crystal & symmetry & system & functional & remark & maximum zone-center phonon frequency (no LO-TO splitting) [cm^-1] & lab value \\
\hline
SrScCuTe$_{3}$ & P2$_{1}$/m, No. 11 & - & DFT (PBEsol) & without LO-TO splitting & 236 & - \\
Ca$_{3}$SiO & Imma, No. 74 & -3.6% strain along [010], no Poisson relaxation & DFT (PBEsol) & without LO-TO splitting & 461 & - \\
ordered Zr$_{0.5}$Hf$_{0.5}$Zn$_{2}$ & F$\bar{4}$3m, No. 216 & - & MACE-MPA-0 (machine-learned potential) & without LO-TO splitting & 215 & - \\
chalcostibite CuSbS2 & Pnma & -0.5% uniaxial strain along [001] & DFT (r2SCAN) & without LO-TO splitting & 341 & CuSbS2 (chalcostibite, Pnma): highest zone-centre phonon = 335 cm⁻¹ (film, Raman) \\
Pt$_{2}$CuGa & Cmmm, No. 65 & - & PET-MAD-S 1.6 (machine-learned potential) & without LO-TO splitting & 224 & - \\
MgRh$_{2}$ & Fd$\bar{3}$m, No. 227 & - & PET-OMat-S (machine-learned potential) & without LO-TO splitting & 332 & - \\
Zn4Si3GeN8 & P1 & at 3 GPa & DFT (r2SCAN) & without LO-TO splitting & 933 & - \\
Ge$_{5}$Si$_{2}$C & P3m1, No. 156 & under uniaxial strain of +0.75% in the [11$\bar{2}$0] direction & DFT (PBEsol) & without LO-TO splitting & 729 & - \\
WN & P6$_{3}$mc, No. 186 & - & DFT (r2SCAN) & without LO-TO splitting & 640 & - \\
AlCl3 & R-3 & under an applied pressure of 4.5 GPa & r²SCAN+D3(BJ) & without LO-TO splitting & 465 & - \\
Mg3Rh3In & R-3m & - & DFT (PBEsol) & without LO-TO splitting & 325 & - \\
Ta$_{3}$Ni$_{2}$ & I4/mmm, No. 139 & - & EAM (force field) & without LO-TO splitting & 216 & - \\